RPBE run on trigonal Sr₅Nb₄O₁₅ (P-3c1) finished: V/N = 14.1 A^3/atom; vs measured: volume 13.30 Å³/atom (293 K, diffraction)
RPBE run on monoclinic NaV₂O₄ (C2/c) finished: V/N = 12.4 A^3/atom; vs measured: volume 11.58 Å³/atom (293 K, diffraction)
BLYP run on Mn2Al3Si3O11(OH)3 (P21/m) finished: V/N = 9.6 A^3/atom; vs measured: volume 9.33 Å³/atom (diffraction)
RPBE run on orthorhombic Ga₂Sn₂S₅ (Pna2₁) finished: V/N = 27.1 A^3/atom; vs measured: volume 23.33 Å³/atom (diffraction)
MACE-MPA-0 (a learned potential that was trained on PBE), at its own relaxed structure and not DFT's run on α-Nb₂C (Pnma) finished: V/N = 14.0 A^3/atom
vdW-DF-cx run on cubic Ca₄Al₆WO₁₆ (I-43m) finished: V/N = 15.3 A^3/atom; vs measured: volume 14.85 Å³/atom (diffraction)
r2SCAN run on CdSc₂S₄ thiospinel finished: V/N = 22.3 A^3/atom
revTPSS run on orthorhombic K₂AgVS₄ (Fddd) finished: V/N = 26.6 A^3/atom; vs measured: volume 26.18 Å³/atom (diffraction)
optB88-vdW run on RhSi (P21/c) finished: V/N = 13.7 A^3/atom; vs measured: volume 13.04 Å³/atom (diffraction)
r2SCAN+D3 run on B2 ScCu (Pm-3m) finished: V/N = 16.6 A^3/atom; vs measured: volume 17.26 Å³/atom (diffraction)
RPBE run on rock-salt LaS (Fm-3m) finished: V/N = 26.1 A^3/atom; vs measured: volume 25.08 Å³/atom (diffraction)
HSE06+D3 run on gamma-Ni₃₁Si₁₂ finished: V/N = 10.2 A^3/atom; vs measured: volume 11.01 Å³/atom (diffraction)
rVV10 run on BaHgS2 (Pmc21) finished: V/N = 28.6 A^3/atom; vs measured: volume 27.86 Å³/atom (296 K, diffraction)
PBE run on Cs3Bi2I6Cl3 (P-3m1) finished: V/N = 45.5 A^3/atom
vdW-DF3-opt2 run on hexagonal FeGe finished: V/N = 14.1 A^3/atom; vs measured: FeGe (P213): volume 12.89 Å³/atom (diffraction)
revPBE+D3 run on orthorhombic KFeO₂ (Pbca) finished: V/N = 15.7 A^3/atom; vs measured: volume 15.55 Å³/atom (diffraction)
PBE run on cubic RbOs₂O₆ (Fd-3m) finished: V/N = 14.8 A^3/atom; vs measured: volume 14.34 Å³/atom (2 K, diffraction)
PBE run on InCl3 (C2/m) finished: V/N = 32.1 A^3/atom
vdW-DF3-opt2 run on hexagonal CaMg₂ (P6₃/mmc) finished: V/N = 27.6 A^3/atom; vs measured: volume 28.62 Å³/atom (diffraction)
revPBE run on beta-Na₂S₂ finished: V/N = 24.0 A^3/atom; vs measured: Na2S2 (R-3m): volume 26.23 Å³/atom (diffraction)
vdW-DF2 run on zincochromite (ZnCr₂O₄) finished: V/N = 11.1 A^3/atom; vs measured: volume 10.32 Å³/atom (298 K, diffraction)
PBEsol run on trigonal Mn₂ZnAs₂ (P-3m1) finished: V/N = 16.7 A^3/atom; vs measured: volume 19.13 Å³/atom (diffraction)
revPBE run on ferruccite (NaBF₄) (Cmcm) finished: V/N = 14.1 A^3/atom; vs measured: volume 12.11 Å³/atom (diffraction)
vdW-DF2 run on Heusler Ni₂VGa finished: V/N = 13.1 A^3/atom; vs measured: volume 12.23 Å³/atom (diffraction)